Task: estimate the PBE+D3(BJ) result for NbPtSe4 (P2/m).
Answer: average Nb-site bond length (6 nearest neighbors) 2.599 Å

Q: What does revTPSS give for NaCrO2 (C2/m)?
A: The average volume per atom is 10.2 A^3/atom.

Task: estimate the DFT (PBEsol) result for CdMnTe2 (P3m1) (remark: not the ground state).
Answer: calculated band-gap energy 0.37 eV
Measurements on CdMnTe2 (alloy, F-43m) find a band gap of 2.1 eV (293 K, optical absorption edge).

Task: estimate the DFT (PBE) result for TaNb3C2N2 (Pmm2) (-0.75% biaxial strain in the (100) plane).
Answer: maximum distance from C to its first-shell neighbors 2.223 Å and strain perpendicular to the (100) plane 0.500 %

Task: estimate the PET-MAD-S 1.6 (machine-learned potential) result for SnGeSeTe (P4/mmm).
Answer: average volume per atom 27.3 A^3/atom

Q: What does DFT (PBE) give for an isolated sheet of ordered Sn0.5Ge0.5Sb2Te4 (uniaxial ΔL/L_0 = +0.8% along the in-plane direction orthogonal to a shortest lattice vector) (remark: doubtful)?
A: The CBM depth below vacuum is 4.95 eV.

Task: estimate the EAM (force field) result for NiAg3 (Pm-3m).
Answer: VRH shear modulus G 40.81 GPa, VRH Young's modulus 109.8 GPa, elastic tensor component C11 148.9 GPa, elastic tensor component C12 103.1 GPa, elastic tensor component C44 60.10 GPa and Poisson's ratio (Voigt–Reuss–Hill average) 0.345

Q: What does DFT (r2SCAN) give for antiperovskite Sc3AlC (Pm-3m) (remark: doubtful)?
A: The density of states within about 0.2 eV of the Fermi energy is 0.129 states/eV per atom.

Q: What does DFT-LDA give for C3Si5 (Cm) (at 8 gigapascals)?
A: The density is 3.310 g/cm^3, the nearest-neighbor distance averaged over all atoms is 1.821 Å and the average C-site bond length (4 nearest neighbors) is 1.722 Å.

Q: What does DFT (PBE) give for hexagonal La2O3 (P-3m1) (remark: doubtful)?
A: The directional harmonic mean hole mass ⟨1/m_h*⟩⁻¹ is 2.056 m_e.

Task: estimate the PET-OMat-S (machine-learned potential) result for Sn2CGe (R3m).
Answer: elastic tensor component C44 30.27 GPa

Task: estimate the DFT (PBE) result for V2O5 (C2/c) (same cell size and shape as Nb2O5).
Answer: nearest-neighbor distance averaged over all atoms 1.676 Å and average V-site bond length (6 nearest neighbors) 2.116 Å

Task: estimate the DFT (PBE) result for Sr2HfPbO6 (C2/m).
Answer: average Pb-site bond length (6 nearest neighbors) 2.196 Å

Task: estimate the DFT-LDA result for SbSI (Pnma) (+1.5% axial strain in the [001] direction).
Answer: calculated E_g^dir 1.504 eV
Experimentally, unstrained SbSI (paraelectric, Pnma) has a smallest direct gap of 1.88 eV (along c, 298 K, E parallel to c, absorption edge).

Q: What does DFT (PBE) give for 2H-AlP?
A: The static k value is 10.5.
In experiments on AlP (zincblende, F-43m), the static permittivity is 9.8 (298 K).

Task: estimate the DFT (r2SCAN) result for Pb4IBr7 (Cm).
Answer: E_form -1.14 eV/atom

Task: estimate the HSE06@PBE result for Cd2ZnSSe2 (Cm) (under biaxial strain of +1% in the (100) plane) (remark: doubtful: the k-mesh, or the interpolation on it, may be too coarse).
Answer: calculated band-gap energy 1.61 eV

Q: What does PBE+D3(BJ) give for TaIrS4 (Pmn2_1)?
A: The maximum distance from S to its first-shell neighbors is 2.585 Å.

Task: estimate the DFT (PBEsol) result for Sr3Nb2S7 (C2/m).
Answer: density 4.058 g/cm^3, nearest-neighbor distance averaged over all atoms 2.558 Å, a-axis length 6.721 Å, cell parameter along the b axis 6.719 Å, cell parameter along the c axis 12.65 Å and ∠(a, c) of the conventional cell 105.4 degrees

Task: estimate the MACE-MPA-0 (machine-learned potential) result for ordered Ba0.5Ca0.5Hf0.5Zr0.5O3 (Pmmm).
Answer: average volume per atom 14.6 A^3/atom

Task: estimate the PBE+U result for PbTi2SnO6 (P4/mmm) (remark: doubtful).
Answer: conduction-band effective mass 0.72 m_e

Q: What does DFT (r2SCAN) give for WMoRu5Ir (Amm2) (+1.2% shear strain between [100] and [001])?
A: The nearest-neighbor distance averaged over all atoms is 2.669 Å, the minimum distance from W to its nearest neighbors is 2.676 Å and the maximum distance from W to its first-shell neighbors is 2.764 Å.

Task: estimate the RPBE result for ordered Si0.5Ge0.5 (Fm-3m) (same cell size and shape as SiSn) (remark: doubtful).
Answer: mean carrier speed at the Fermi energy 13.04 10⁵ m/s

Q: What does DFT (PBE) give for TiSiO4 (R-3m)?
A: The density is 1.853 g/cm^3, the nearest-neighbor distance averaged over all atoms is 1.674 Å, the a-axis length is 5.628 Å, the cell parameter along the c axis is 27.44 Å and the average Ti-site bond length (4 nearest neighbors) is 1.812 Å.